* ZnRuLaSr3O8 (Amm2, No. 38), (100)-plane biaxial strain: +1.6%, cell clamped out of plane: DFT-HSE06 largest on-site spin moment 2.129 μB
* H4MnO2Cl2 (C2/m, No. 12), uniaxial strain ε = +3% along [001]: DFT-PBEsol (remark: not the ground state) largest on-site spin moment 4.461 μB, E(ε) − E(0) 1.105 meV atom⁻¹, σ (uniaxial, tension positive) 0.918 GPa
* MnS (P63mc): DFT-r2SCAN (remark: not the ground state) largest on-site spin moment 4.476 μB; vs lab value: ordered moment = 5 μB (wurtzite, for Mn)
* V2CrFe (Fm-3m), on the lattice of V2MoFe: DFT-PBEsol largest on-site spin moment 0.000 μB, Voigt-Reuss-Hill Poisson ratio ν_VRH 0.279, polycrystalline longitudinal sound velocity 6.486 km/s, aggregate shear-wave velocity V_S 3.588 km/s, Debye temperature (elastic) 511.2 K
* AgRuF6 (R-3, No. 148), uniaxial strain ε = -1.2% along [0001]: DFT-PBEsol largest on-site spin moment 1.972 μB, E(ε) − E(0) 0.140 meV atom⁻¹, σ (uniaxial, tension positive) -0.203 GPa
* MnC4N6 (P42/mnm): SCAN+rVV10 (remark: not the ground state) largest on-site spin moment 4.472 μB; vs lab value: MnC4N6 (Pnnm): ordered moment = 4.61 μB (for Mn, neutron powder diffraction)
* CrNb3TiN5 (Imm2, No. 44): DFT-HSE06 largest on-site spin moment 2.920 μB
* MnTiO4 (P21/c, No. 14): optB88-vdW largest on-site spin moment 2.543 μB